Calculated properties

| Formula | Symmetry | lab value | Functional | Remark | net magnetization [μB/atom] |
|---|---|---|---|---|---|
| BePd2S3 | P-4m2, no. 115 | - | r2SCAN | - | 0.00 |
| MgNb2N3 | P-31m | - | r2SCAN | - | 0.00 |
| CaPt2O4 | P42/mmc | - | PBEsol | - | 0.00 |
| InSbTe3 | R3m | - | r2SCAN+rVV10 | - | 0.00 |
| Sc3SiSe2 | Immm, no. 71 | - | PBEsol | - | 0.00 |
| Sn2As2S5 | P-3m1, no. 164 | - | r2SCAN | - | 0.00 |
| Ta2Nb2Re3 | I4/mmm, no. 139 | - | PBEsol | - | 0.00 |
| Mg5Sn3(CN2)2N6 | R-3m | - | r2SCAN | - | 0.00 |
| Al2SeS2 | P3m1 | - | r2SCAN+rVV10 | - | 0.00 |
| LuAgZn2Te4 | R3m | - | r2SCAN+rVV10 | - | 0.00 |
| LiTi5N6 | C2/m, no. 12 | - | PBEsol | - | 0.00 |
| DySb | Fm-3m | saturation moment per atom 5 μB (tetragonally distorted rocksalt, field-induced ferromagnetic, single crystal, 1.8 K, magnetisation) | r2SCAN | 4f moments left out | 0.00 |
| Ba5In4Sb6 | Pmmn, no. 59 | - | r2SCAN+rVV10 | - | 0.00 |
| Zr6ReOs2 | Cmcm, no. 63 | - | revTPSS | - | 0.00 |
| Li2MgBi | Fm-3m, no. 225 | - | r2SCAN+rVV10 | - | 0.00 |
| In3AlTi2Se10 | P1 | - | r2SCAN+rVV10 | - | 0.00 |
| BiHfTaMoS6 | P63/m | - | PBEsol | - | 0.00 |
| ScTiWC3 | P3m1, no. 156 | - | r2SCAN | - | 0.00 |
| LiAl(CN2)2 | P4_2/nnm, no. 134 | - | B3LYP | - | 0.00 |
| LiCa2N8 | P4/mmm, no. 123 | - | r2SCAN | - | 0.00 |
| Li6SbTe2 | P-3m1, no. 164 | - | r2SCAN+D4 | - | 0.03 |
| Ag6Mg3Ge4O12 | C2/m, no. 12 | - | r2SCAN | - | 0.00 |
| LaAgMgTeO6 | P21 | - | r2SCAN | - | 0.00 |
| LiNbO3 | P21212 | - | HSE06 | - | 0.00 |
| Ac2Te3S2 | Cmmm, no. 65 | - | r2SCAN | - | 0.00 |
| Cu3VTeS3 | R3m, no. 160 | - | r2SCAN+rVV10 | - | 0.00 |
| CuBe2CoO4 | R3m, no. 160 | - | r2SCAN+U | - | 0.00 |
| Li5MgHf18N24 | Cmmm, no. 65 | - | r2SCAN | - | 0.00 |
| Ac2Ag3Al5 | P4mm, no. 99 | - | PBEsol | - | 0.00 |
| brannerite cadmium metavanadate | - | - | r2SCAN+D4 | - | 0.00 |
| Ba2LaPN4 | P2_1/m, no. 11 | - | r2SCAN | - | 0.00 |
| CsAu (cesium auride) | P6_3/mmc, no. 194 | - | r2SCAN+rVV10 | - | 0.00 |